We ran r2SCANh on barium metaniobate (C2/m) and found that its calculated least direct gap is 4.96 eV, its density is 4.96 g/cm³ and its energy above competing phases is 36 meV/atom. In the lab, BaNb2O6 (C2221) shows a band gap of 3.84 eV (powder, diffuse reflectance). In the lab, BaNb2O6 (orthorhombic) shows a density of 5.44 g/cm³ (298 K).